BaSrZr₂O₆ in Pmc2₁ / DFT-r2SCAN / cell volume per atom: 14.4 Å³/atom
Cs₃BiS₃ in P2₁3 / r²SCAN+rVV10 / cell volume per atom: 38.1 Å³/atom
CrB-type ScGa / DFT-r2SCAN / cell volume per atom: 19.9 Å³/atom; vs measured: volume = 19.98 Å³/atom (diffraction)
ThIrSi in I4₁md / DFT-r2SCAN / cell volume per atom: 21.0 Å³/atom
chalcopyrite CuBSe2 in I-42d / DFT-PBE / cell volume per atom: 17.3 Å³/atom
Co3Be2Si in P-3m1 / DFT-r2SCAN / cell volume per atom: 9.1 Å³/atom
LaCl₂F in C2/c, NM calculation / DFT-r2SCAN / cell volume per atom: 24.1 Å³/atom
LaAlHfO₅ in C2/c / DFT-PBE / cell volume per atom: 13.9 Å³/atom